Computed values

At the PBEsol level, a sheet of In2Ga4Se3S3 shows a lattice parameter a of 3.738 angstrom, a cell length b of 19.45 angstrom, a ⟨d<sub>NN</sub>⟩ of 2.401 angstrom, a thickness between the outermost atoms of 4.960 angstrom and a longest Ga bond length in the first coordination shell of 2.601 angstrom. According to PBE+D3(BJ), Nb4SSe7 (space group P3m1) (-3% biaxial strain in the (0001) plane) has a lattice parameter a of 3.301 angstrom, a unit-cell parameter c of 24.62 angstrom, a mass per unit volume of 6.836 g/cm³, a ⟨d<sub>NN</sub>⟩ of 2.550 angstrom, a shortest Nb–neighbor distance in the first coordination shell of 2.449 angstrom and a longest Nb bond length in the first coordination shell of 2.579 angstrom. According to PBEsol, Ni<sub>4</sub>Pd<sub>2</sub>Co<sub>3</sub>Fe<sub>3</sub> (space group Cm) (ε_[100] = +1.2%, uniaxial) has a lattice parameter a of 4.417 angstrom, a cell length b of 7.550 angstrom, a unit-cell parameter c of 8.372 angstrom, a mass per unit volume of 9.574 g/cm³, a ⟨d<sub>NN</sub>⟩ of 2.477 angstrom and a shortest Ni–neighbor distance in the first coordination shell of 2.460 angstrom. According to PBEsol, PX-phase TiPbO<sub>3</sub> has a lattice parameter a of 12.39 angstrom, a unit-cell parameter c of 3.771 angstrom, a mass per unit volume of 6.956 g/cm³, a ⟨d<sub>NN</sub>⟩ of 1.914 angstrom and a min. NN distance for Pb of 2.233 angstrom. Experiment gives it a = 12.385, c = 3.82 Å (293 K, diffraction). Experiment gives TiPbO3 (P4mm) a density of 7.72 g/cm³ (ceramic). According to PBEsol, NiTi<sub>7</sub>Si<sub>8</sub> (space group Pm) (-2.25% isotropic strain within the (001) plane) has a lattice parameter a of 6.178 angstrom, a cell length b of 3.548 angstrom, a unit-cell parameter c of 10.13 angstrom, a mass per unit volume of 4.631 g/cm³, a ⟨d<sub>NN</sub>⟩ of 2.424 angstrom and a shortest Ni–neighbor distance in the first coordination shell of 2.260 angstrom. At the PBEsol level, hexagonal Pt<sub>2</sub>Si (under 5 GPa) shows a lattice parameter a of 6.456 angstrom, a unit-cell parameter c of 3.509 angstrom, a mass per unit volume of 16.45 g/cm³ and a ⟨d<sub>NN</sub>⟩ of 2.415 angstrom. As measured, Pt2Si (hP9, P-62m) at ambient pressure has a = 6.43 Å. As measured, Pt2Si (β, Fe2P type, P-62m) at ambient pressure has a density of 16.271 g/cm³ (X-ray density). At the PBE+U level, CrRu<sub>2</sub>Ba<sub>3</sub>O<sub>9</sub> (space group P6<sub>3</sub>/mmc) shows a lattice parameter a of 5.757 angstrom and a unit-cell parameter c of 14.12 angstrom. According to PBEsol, In<sub>5</sub>Sb<sub>4</sub>As (space group R3m) has a lattice parameter a of 4.553 angstrom, a unit-cell parameter c of 55.73 angstrom, a mass per unit volume of 5.656 g/cm³, a ⟨d<sub>NN</sub>⟩ of 2.765 angstrom, a shortest As–neighbor distance in the first coordination shell of 2.643 angstrom and a longest As bond length in the first coordination shell of 2.732 angstrom. At the PBE level, Ta<sub>5</sub>Hf<sub>2</sub>C<sub>7</sub> (space group I4/mmm) (ε_[110] = +2%, uniaxial) shows a lattice parameter a of 3.227 angstrom, a unit-cell parameter c of 31.50 angstrom, a mass per unit volume of 13.62 g/cm³, a ⟨d<sub>NN</sub>⟩ of 2.237 angstrom, a shortest Hf–neighbor distance in the first coordination shell of 2.256 angstrom and a longest Hf bond length in the first coordination shell of 2.308 angstrom. According to PBE, YNiGe3 (space group Cmmm) has a lattice parameter a of 4.096 angstrom, a cell length b of 21.70 angstrom and a unit-cell parameter c of 4.105 angstrom. Experiment gives it a = 4.054, b = 21.52, c = 4.062 Å (orthorhombic SmNiGe3-type, 300 K, Cmmm setting, powder x-ray diffraction with Si reference, on the paper's own axes). According to PBEsol, In4AlSb5 (space group Imm2) (at 1.5 GPa) has a lattice parameter a of 4.527 angstrom, a cell length b of 22.56 angstrom, a unit-cell parameter c of 6.357 angstrom, a mass per unit volume of 5.603 g/cm³, a ⟨d<sub>NN</sub>⟩ of 2.732 angstrom and a shortest In–neighbor distance in the first coordination shell of 2.783 angstrom. At the PBEsol level, Hf<sub>2</sub>LaNaO<sub>6</sub> (space group I-42m) (ε_[001] = +1%, uniaxial) shows a lattice parameter a of 5.618 angstrom, a unit-cell parameter c of 8.319 angstrom, a mass per unit volume of 7.779 g/cm³, a ⟨d<sub>NN</sub>⟩ of 2.160 angstrom, a shortest O–neighbor distance in the first coordination shell of 2.059 angstrom and a longest O bond length in the first coordination shell of 2.080 angstrom. At the PBEsol level, MoFeCa<sub>2</sub>O<sub>6</sub> (space group P2<sub>1</sub>/c) (remark: doubtful) shows a lattice parameter a of 5.293 angstrom, a cell length b of 5.376 angstrom, a unit-cell parameter c of 9.177 angstrom, a mass per unit volume of 5.089 g/cm³, a ⟨d<sub>NN</sub>⟩ of 2.002 angstrom and an angle β between the conventional lattice vectors a and c of 125.0 °. In experiments on it, b = 5.522 Å (295 K, powder diffraction, on the paper's own axes). According to PBE, GaRuBi<sub>2</sub>O<sub>6</sub> (space group P4/mmm) (under 8 GPa) has a lattice parameter a of 3.865 angstrom, a unit-cell parameter c of 7.886 angstrom, a mass per unit volume of 9.652 g/cm³, a ⟨d<sub>NN</sub>⟩ of 2.090 angstrom and an average Ga-site bond length (6 nearest neighbors) of 1.938 angstrom. At the PBE level, Zn<sub>2</sub>CdMgO<sub>4</sub> (space group Amm2) (ε_[100] = +1%, uniaxial) shows a lattice parameter a of 3.388 angstrom, a cell length b of 7.959 angstrom, a unit-cell parameter c of 8.335 angstrom, a mass per unit volume of 4.898 g/cm³, a ⟨d<sub>NN</sub>⟩ of 2.018 angstrom and a shortest Zn–neighbor distance in the first coordination shell of 1.995 angstrom. At the LDA level, LiLaBi2O7 (space group I-4m2) shows a lattice parameter a of 4.029 angstrom, a unit-cell parameter c of 19.63 angstrom, a mass per unit volume of 7.042 g/cm³, a ⟨d<sub>NN</sub>⟩ of 2.117 angstrom, a shortest La–neighbor distance in the first coordination shell of 2.579 angstrom and a longest La bond length in the first coordination shell of 2.849 angstrom. At the PBE level, A-type La<sub>2</sub>O<sub>3</sub> (ε_[0001] = -2%, uniaxial) shows a lattice parameter a of 3.958 angstrom, a unit-cell parameter c of 6.059 angstrom, a mass per unit volume of 6.583 g/cm³, a ⟨d<sub>NN</sub>⟩ of 2.445 angstrom, a shortest La–neighbor distance in the first coordination shell of 2.375 angstrom and a longest La bond length in the first coordination shell of 2.728 angstrom. As measured, unstrained La2O3 (hexagonal, P-3m1) has a = 3.938, c = 6.142 Å and a density of 6.51 g/cm³ (X-ray). At the PBE level, zinc-blende ZnSe (space group F-43m) (-1% biaxial strain in the (111) plane) shows a lattice parameter a of 5.711 angstrom, a mass per unit volume of 5.150 g/cm³, a ⟨d<sub>NN</sub>⟩ of 2.470 angstrom, a shortest Se–neighbor distance in the first coordination shell of 2.470 angstrom, a longest Se bond length in the first coordination shell of 2.481 angstrom and a strain along the (111) plane normal of 0.619 %. When unstrained ZnSe (zinc blende, F-43m) is measured, a = 5.667 Å (300 K). When unstrained ZnSe (zincblende, F-43m) is measured, the density is 5.27 g/cm³. At the PBEsol level, NiPtMo (space group Imm2) shows a lattice parameter a of 2.696 angstrom, a cell length b of 3.755 angstrom, a unit-cell parameter c of 7.982 angstrom, a mass per unit volume of 14.37 g/cm³, a ⟨d<sub>NN</sub>⟩ of 2.620 angstrom and a shortest Pt–neighbor distance in the first coordination shell of 2.613 angstrom. At the r2SCAN level, ZrHfO<sub>4</sub> (space group Pmmn) (+0.75% isotropic strain within the (001) plane) shows a lattice parameter a of 3.608 angstrom, a cell length b of 3.609 angstrom, a unit-cell parameter c of 10.37 angstrom, a mass per unit volume of 8.208 g/cm³, a ⟨d<sub>NN</sub>⟩ of 2.071 angstrom and a shortest O–neighbor distance in the first coordination shell of 2.065 angstrom. At the PBEsol level, CaCu5-type Co<sub>5</sub>Y (ε_[0001] = -1.5%, uniaxial) shows a lattice parameter a of 4.854 angstrom, a unit-cell parameter c of 3.836 angstrom, a mass per unit volume of 8.138 g/cm³, a ⟨d<sub>NN</sub>⟩ of 2.446 angstrom, a shortest Y–neighbor distance in the first coordination shell of 2.802 angstrom and a longest Y bond length in the first coordination shell of 3.093 angstrom. Measurements on unstrained Co5Y (CaCu5 type, P6/mmm) find a = 4.935, c = 3.955 Å and a density of 7.618 g/cm³ (X-ray density). According to PBE+D3(BJ), ReMo<sub>3</sub>S<sub>8</sub> (space group Pmm2) (ε_[100] = -1.5%, uniaxial) has a lattice parameter a of 3.085 angstrom, a cell length b of 12.08 angstrom, a unit-cell parameter c of 5.466 angstrom, a mass per unit volume of 5.955 g/cm³, a ⟨d<sub>NN</sub>⟩ of 2.388 angstrom and a shortest Mo–neighbor distance in the first coordination shell of 2.390 angstrom. According to PBEsol, Hf3Nb5N8 (space group Fmm2) (+3% biaxial strain in the (001) plane) has a lattice parameter a of 6.192 angstrom, a cell length b of 11.31 angstrom, a unit-cell parameter c of 10.23 angstrom, a mass per unit volume of 10.31 g/cm³, a ⟨d<sub>NN</sub>⟩ of 2.207 angstrom and a shortest N–neighbor distance in the first coordination shell of 2.189 angstrom. According to PBEsol, HfN (space group P6<sub>3</sub>/mmc) (+1% isotropic strain within the (0001) plane) has a lattice parameter a of 3.162 angstrom, a unit-cell parameter c of 5.376 angstrom, a mass per unit volume of 13.73 g/cm³, a ⟨d<sub>NN</sub>⟩ of 2.267 angstrom, a shortest Hf–neighbor distance in the first coordination shell of 2.267 angstrom and a longest Hf bond length in the first coordination shell of 2.267 angstrom. Measurements on unstrained HfN (cubic, Fm-3m) find a density of 13.84 g/cm³ (theoretical). According to PBE, Ag<sub>4</sub>Zr<sub>3</sub>Ge<sub>2</sub> (space group P-62m) (-3% isotropic strain within the (0001) plane) has a lattice parameter a of 6.734 angstrom, a unit-cell parameter c of 4.243 angstrom, a mass per unit volume of 8.473 g/cm³, a ⟨d<sub>NN</sub>⟩ of 2.682 angstrom, a shortest Ge–neighbor distance in the first coordination shell of 2.565 angstrom and a longest Ge bond length in the first coordination shell of 2.921 angstrom. According to PBE, Pb<sub>6</sub>SSe<sub>5</sub> (space group C2/m) (under 4 GPa) has a lattice parameter a of 7.396 angstrom, a cell length b of 12.81 angstrom, a unit-cell parameter c of 7.395 angstrom, a mass per unit volume of 8.395 g/cm³, a ⟨d<sub>NN</sub>⟩ of 2.987 angstrom and a shortest S–neighbor distance in the first coordination shell of 2.964 angstrom. At the PBEsol level, Ti<sub>2</sub>CaSrO<sub>6</sub> (space group I-42m) (-4.5% isotropic strain within the (001) plane) shows a lattice parameter a of 5.164 angstrom, a unit-cell parameter c of 8.082 angstrom, a mass per unit volume of 4.922 g/cm³, a ⟨d<sub>NN</sub>⟩ of 2.024 angstrom, a shortest O–neighbor distance in the first coordination shell of 1.886 angstrom and a longest O bond length in the first coordination shell of 2.020 angstrom. At the PBEsol level, GaIn<sub>3</sub>PSb<sub>3</sub> (space group Pmm2) (+1.5% isotropic strain within the (001) plane) shows a lattice parameter a of 4.488 angstrom, a cell length b of 4.494 angstrom, a unit-cell parameter c of 12.32 angstrom, a mass per unit volume of 5.416 g/cm³, a ⟨d<sub>NN</sub>⟩ of 2.686 angstrom and a shortest P–neighbor distance in the first coordination shell of 2.620 angstrom. At the rev-vdW-DF2 level, MnGeCl6 (space group R3) shows a lattice parameter a of 6.163 angstrom, a unit-cell parameter c of 17.19 angstrom, a mass per unit volume of 2.999 g/cm³ and a ⟨d<sub>NN</sub>⟩ of 2.353 angstrom. At the PBE+D3(BJ) level, AlBN2 (space group P-6m2) shows a lattice parameter a of 2.867 angstrom, a unit-cell parameter c of 6.851 angstrom, a mass per unit volume of 2.241 g/cm³ and a ⟨d<sub>NN</sub>⟩ of 1.655 angstrom. At the PBEsol level, Ge<sub>3</sub>Si<sub>3</sub>N<sub>8</sub> (space group C2) shows a lattice parameter a of 9.367 angstrom, a cell length b of 6.639 angstrom, a unit-cell parameter c of 6.577 angstrom, a mass per unit volume of 4.711 g/cm³, a ⟨d<sub>NN</sub>⟩ of 1.763 angstrom and an angle β between the conventional lattice vectors a and c of 134.5 °. According to PBE, m-Ni<sub>4</sub>B<sub>3</sub> has a lattice parameter a of 6.375 angstrom, a cell length b of 4.895 angstrom, a unit-cell parameter c of 7.847 angstrom, a mass per unit volume of 7.413 g/cm³, a ⟨d<sub>NN</sub>⟩ of 1.987 angstrom and an angle β between the conventional lattice vectors a and c of 102.1 °. As measured, it has a = 6.428, b = 4.88, c = 7.819 Å (crystal structure refinement, on the paper's own axes) and a density of 7.43 g/cm³ (monoclinic, theoretical density).